Simulation summary

| Crystal | Space group | System | Theory | Remark | Result | lab value |
|---|---|---|---|---|---|---|
| Al4PAs2Sb | P-42m | - | GFN1-xTB (tight binding) | without LO-TO splitting | maximum zone-center phonon frequency (no LO-TO splitting) 392 1/cm | - |
| rock-salt AlN | - | - | DFT-r2SCAN | - | V/N 8.2 Å3/atom | AlN (P63mc): volume 10.43 Å³/atom (diffraction) |
| AlAsBa2O6 | Fm-3m | - | DFT-PBEsol | doubtful | total (electronic + ionic) dielectric constant 25.1 | - |
| Al5As3N2 | Imm2 | - | DFT-PBEsol | - | softest optical mode frequency at q = 0 (negative if unstable) 85.95 1/cm | - |
| Ca2AgSi | Fm-3m | - | DFT-r2SCAN | - | DOS within ~0.2 eV of EF 0.398 states/eV per atom; average electron speed at the Fermi level 5.475 10⁵ m/s; Hill-averaged shear modulus GH 23.41 GPa; E_VRH 60.59 GPa; C11 63.80 GPa; C12 41.60 GPa | - |
| In2LuAlSe2S4 | P1 | - | MACE-MPA-0+D3(BJ) (machine-learned potential) | - | V/N 21.9 Å3/atom | - |
| GaGe3Ti2 | Amm2 | (001) biaxial strain, ε = +1.6% | HSEsol | doubtful: the k-mesh, or the interpolation on it, may be too coarse | DOS within ~0.2 eV of EF 0.243 states/eV per atom | - |
| CN4Si2 | Aea2 | - | DFT-HSE06 | - | largest N–ligand distance in the first coordination shell 1.729 Å | - |
| GaPS2SeTe | P1 | - | DFT-PBEsol | - | V/N 25.4 Å3/atom | - |
| O8PSc2V | I-4m2 | - | LDA+U | - | effective mass of electrons 1.57 m0 | - |
| ordered HgS0.75Se0.25 | I4/mmm | at the lattice parameters of Cd4S3Se | r2SCAN+SOC | - | DOS within ~0.2 eV of EF 0.423 states/eV per atom | - |
| Nb3O10V | Pm | - | r2SCAN+D3(BJ)-ATM | doubtful: the cell and its end members may not have kept one structure | mixing energy relative to V2O5 and Nb2O5 in the P21/m structure 29.47 meV per atom | - |
| Ca2O8SeW | I-4 | - | PET-OMAD-S (machine-learned potential) | - | K0 85 GPa | - |
| Ni7Rh | Fm-3m | - | PBEsol+SOC | - | net magnetic moment μ 0.65 Bohr magnetons per atom | - |
| AgCuNiSnTe4 | I-4 | - | DFT-r2SCAN | - | calculated density 6.247 g/cm³; average nearest-neighbor distance ⟨dNN⟩ 2.564 Å; cell parameter a 6.114 Å; c-axis lattice parameter 12.22 Å; avg. NN distance at the Ni site (4 neighbors) 2.473 Å | - |
| AgCo2Ni3 | P4/mmm | - | DFT-r2SCAN | - | cell parameter a 2.572 Å; c-axis lattice parameter 10.67 Å; calculated density 9.455 g/cm³; average nearest-neighbor distance ⟨dNN⟩ 2.451 Å; d_min(Ni–first shell) 2.414 Å; largest Ni–ligand distance in the first coordination shell 2.747 Å | - |